Computed values

Within HSE06 hybrid DFT, CrFrF6 [R-3m, No. 166] (FM spin arrangement) is found to have a maximum local spin moment of 1.130 μB.

ScCd2TaO6 [P4/mmm] was studied in r2SCAN meta-GGA, where its ΔHf equals -2.35 eV/atom.

Pb2MgCdSn2Se6 [C2] (-1% biaxial strain in the (010) plane) was studied in DFT (PBEsol), where its volume equals 25.1 Å³/atom.

Within HSE06+D3(BJ), SnHfS4 [P-3m1, No. 164] (remark: doubtful) is found to have a harmonic mean of the directional hole effective masses of 2.283 m0.

Within DFT (PBEsol), Cu2CeLa3O8 [Amm2, No. 38] (external pressure of 4 GPa) is found to have a maximum first-shell bond length around cerium of 2.246 angstrom and a volumetric strain of -2.504 %.

Within DD-RSH-CAM, Ga2MgGeO6 [R-3, No. 148] is found to have a strong-absorption onset (α = 10 μm⁻¹) of 7.795 eV, an optical reflectance for 589 nm light of 6.908 %, a refractive index at a wavelength of 589 nm of 1.713, an optical extinction coefficient at a wavelength of 589 nm of 0.000, a refractive index at a wavelength of 193 nm of 1.883 and an optical extinction coefficient at a wavelength of 193 nm of 0.000.

Within PET-OMAD-S (machine-learned potential), scheelite-type WBaO4 [I41/a, No. 88] (C2/c before relaxation) (remark: doubtful: a label or description may not fit the structure that was computed) is found to have a second-order elastic constant C44 of 26.19 GPa and an energy relative to the I41/a phase of 0.000 meV per atom.

Within PET-MAD-S 1.6 (machine-learned potential), Pd7Mo [I4/mmm, No. 139] (ε_biax = -0.75% in the (100) plane) is found to have a strain energy of 1.130 meV per atom and a mean biaxial stress (tension positive) of -1.645 GPa.

RuO2 [C2/m, No. 12] was studied in PBEsol+DMFT, where its calculated E_gap equals 0.00 eV. In experiments on RuO2 (rutile, P42/mnm), the band gap is 0 eV (metallic, no gap).

Sc2Hg3Sb4 [P-43m] (+2.4% uniaxial strain along [110]) was studied in PET-MAD-S 1.6 (machine-learned potential), where its volume equals 32.6 Å³/atom.

Within PET-OMAD-S (machine-learned potential), La5Se4S [I4/mmm, No. 139] is found to have a volume of 26.7 Å³/atom.

Nb5W [Cmmm] was studied in TM, where its volume equals 17.4 Å³/atom.

Li2RbCsTe2 [P4mm, No. 99] was studied in DFT (PBEsol), where its frequency of the lowest Γ-point optical mode (negative values denote imaginary frequencies) equals 53.32 cm-1, its ⟨ε∞⟩ equals 4.722, its orientationally averaged refractive index in the long-wavelength limit equals 2.173 and its optical birefringence (extraordinary minus ordinary) equals -0.102.

SrO [P63/mmc, No. 194] was studied in DFT (PBEsol), where its volume equals 16.6 Å³/atom. As measured, SrO (Fm-3m) has a volume of 14.99 Å³/atom (diffraction).

Within HISS, Sn2Co4Mo3 [P-3m1, No. 164] (+1.12% shear deformation between [1-100] and [0001]) is found to have a density of states N(E) averaged over approximately EF ± 0.2 eV of 0.331 states/eV per atom, a DOS spin polarization near EF of 20.86 % and a maximum local spin moment of 1.832 μB.

Within N12, InNa2H5 [P4/mmm, No. 123] is found to have a ΔHf of 0.25 eV/atom.

InNiLi2 [F-43m, No. 216] was studied in r2SCAN meta-GGA, where its density of states N(E) averaged over approximately EF ± 0.2 eV equals 0.450 states/eV per atom, its mean magnitude of the group velocity on the Fermi surface equals 7.052 10⁵ m/s, its VRH shear modulus G equals 30.10 GPa, its E_VRH equals 77.62 GPa, its second-order elastic constant C11 equals 80.75 GPa and its second-order elastic constant C12 equals 51.77 GPa.

Within DFT (PBEsol), RhIrCr4Si2 [P-4m2, No. 115] (remark: doubtful) is found to have a ΔHf of -0.28 eV/atom.

Within HSE06 hybrid DFT, AlZr3N [Cmcm, No. 63] (ε_biax = +1.6% in the (010) plane) is found to have a density of states N(E) averaged over approximately EF ± 0.2 eV of 0.390 states/eV per atom, a strain energy of 8.349 meV per atom and a mean biaxial stress (tension positive) of 4.757 GPa.

Within DFT (PBEsol), Sn4AgAuNi2 [P2/m, No. 10] is found to have a ΔHf of -0.22 eV/atom.

Within rev-vdW-DF2, S [C2/c, No. 15] (+1.5% (100) biaxial strain, out-of-plane dimension fixed) is found to have a me* of 0.72 m0.

Within HISS, RbCl2 [I4/mmm, No. 139] (ε_biax = -1.5% in the (110) plane) is found to have a volume of 37.6 Å³/atom.

GaY3O [Pm-3m, No. 221] was studied in r2SCAN meta-GGA, where its VRH Poisson's ratio equals 0.260, its aggregate compressional wave velocity VP equals 5.308 km s⁻¹, its shear sound speed (polycrystalline) equals 3.024 km s⁻¹ and its Debye temperature ΘD from the average sound velocity equals 365.0 K.

Within r2SCAN meta-GGA, Zr6Ge2N [P-31m, No. 162] is found to have an a of 6.255 angstrom, a lattice parameter c of 5.443 angstrom, a calculated density of 6.362 g/cc, a mean nearest-neighbor separation of 2.414 angstrom, a shortest N–neighbor distance in the first coordination shell of 2.351 angstrom and a maximum first-shell bond length around nitrogen of 2.351 angstrom.

Sn2Te3 [R-3m, No. 166] (+3.6% (0001) biaxial strain, out-of-plane dimension fixed) was studied in r2SCAN+rVV10, where its mean nearest-neighbor separation equals 3.037 angstrom, its shortest Sn–neighbor distance in the first coordination shell equals 3.002 angstrom and its maximum first-shell bond length around tin equals 3.179 angstrom.

Ga5AlCu2Ni2Ir2 [I4mm, No. 107] (external pressure of 16 GPa) was studied in DFT-LDA, where its density of states N(E) averaged over approximately EF ± 0.4 eV equals 0.275 states/eV per atom.

Within DFT (PBEsol), Pt7Mn3 [C2/m, No. 12] (-3% strain applied along the [010] axis) is found to have a magnetic moment of 1.21 μB per atom.

Within r2SCAN meta-GGA, a 2D sheet of GeBiSbTe4 (in-plane εxx = εyy = +1.2%) (remark: doubtful) is found to have a CBM depth below vacuum of 4.99 eV.

Within SevenNet-l3i5+D3(BJ) (machine-learned potential), HfGeO4 [I-4m2, No. 119] is found to have a frequency of the lowest Γ-point optical mode (negative values denote imaginary frequencies) of 131.2 cm-1.

BiNaBaS3 [P21/m, No. 11] (constrained to the BaAgBiS3 lattice) was studied in r2SCAN0, where its calculated E_gap equals 3.07 eV.

Mo4Te7Se [Cm, No. 8] (ε_biax = -2.4% in the (100) plane) was studied in rev-vdW-DF2, where its volume equals 23.9 Å³/atom.

CdLa2Si2 [C2/m, No. 12] was studied in r2SCAN meta-GGA, where its volume equals 25.3 Å³/atom.